First-principles data

AsGa$_{2}$In$_{2}$P$_{3}$ in #115 by OFR2 -> formation energy -0.35 eV per atom
HfN$_{3}$NaZr in #12 by rev-vdW-DF2 (remark: doubtful: it includes the strain energy of another functional's geometry) -> formation energy -1.59 eV per atom
příbramite (CuSbSe$_{2}$) in #62 by PET-OMAD-S (machine-learned potential) -> formation energy -0.20 eV per atom; vs observed: formation enthalpy -98.49 kJ/mol, or -0.2552 eV/atom (powder, 298 K, EMF)
Hg$_{2}$MgSe$_{5}$Zn$_{2}$ in #44 by r2SCAN+D3(BJ) (remark: doubtful: it includes the strain energy of another functional's geometry) -> formation energy -0.69 eV per atom
Pd$_{5}$SiY in #123 by DFT (PBEsol) -> formation energy -0.84 eV per atom
In$_{4}$NP$_{3}$ in #156 by vdW-DF3-opt2 -> formation energy -0.03 eV per atom
F$_{5}$GaLi$_{2}$ in #123 by PBEsol+D3(BJ) -> formation energy -2.48 eV per atom
GaInS$_{2}$Se in #36 by r2SCAN+D3(BJ) -> formation energy -0.83 eV per atom
Cl$_{2}$IMg$_{3}$N in #6 by r2SCAN meta-GGA (remark: doubtful: it includes the strain energy of another functional's geometry) -> formation energy -1.42 eV per atom
ordered Hf$_{1.5}$Zr$_{0.5}$S in #164 by DFT-LDA (remark: doubtful: it includes the strain energy of another functional's geometry) -> formation energy -1.22 eV per atom
ordered ZnS$_{0.6}$Te$_{0.4}$ in #44 by BEEF-vdW -> formation energy -0.67 eV per atom
MgCu2GeTe3Se in Cm by PET-OMat-S (machine-learned potential) -> formation energy -0.33 eV per atom
BaO$_{3}$P in #12 by r2SCAN meta-GGA -> formation energy -2.16 eV per atom
Mo$_{4}$TaTi in #164 by optB88-vdW -> formation energy -0.12 eV per atom
CdNa$_{2}$S$_{2}$Se$_{2}$Sn in #5 by DFT-LDA (remark: doubtful: it includes the strain energy of another functional's geometry) -> formation energy -0.75 eV per atom
ordered Ta$_{0.6}$Nb$_{0.4}$ in #166 by DFT-LDA -> formation energy -0.01 eV per atom
Fe3MgSn2 in P6/mmm by MACE-MPA-0 (machine-learned potential) -> formation energy 0.09 eV per atom
La$_{2}$Pb$_{3}$Pt in #44 by DFT (PBEsol) -> formation energy -0.49 eV per atom
AgLa$_{5}$ in #123 by DFT (PBEsol) -> formation energy -0.08 eV per atom
LaPdGe in P63/mmc by DFT (PBEsol) -> formation energy -0.93 eV per atom
BaCa3CdTe5 in Cm by AM05 (remark: doubtful: it includes the strain energy of another functional's geometry) -> formation energy -1.33 eV per atom
Mg4Te3Se in Pmm2 by r2SCAN meta-GGA -> formation energy -1.15 eV per atom
AlIn$_{3}$N$_{3}$P in #156 by DFT (PBEsol) -> formation energy -0.17 eV per atom
CsRbZn2P2 in P-3m1 by PET-OMat-S (machine-learned potential) -> formation energy -0.42 eV per atom
AgCaCdLa in #99 by r2SCAN meta-GGA -> formation energy -0.32 eV per atom
Cs$_{3}$P in #191 by r2SCAN+D3(BJ) (remark: doubtful: it includes the strain energy of another functional's geometry) -> formation energy -0.21 eV per atom
Sc4Zr2Al2ON in I4/mmm by DFT (PBEsol) -> formation energy -1.29 eV per atom
KSnO3 in P4mm by HSE06 hybrid DFT -> formation energy -1.03 eV per atom
CaSn$_{2}$SrTe$_{4}$ in #10 by r2SCAN meta-GGA -> formation energy -1.07 eV per atom
HfW2NbSi4 in Pm by TM (remark: doubtful: it includes the strain energy of another functional's geometry) -> formation energy -0.49 eV per atom
AlHfSc in #129 by r2SCAN meta-GGA -> formation energy -0.23 eV per atom
Ca8AgPd3 in P422 by r2SCAN meta-GGA -> formation energy -0.43 eV per atom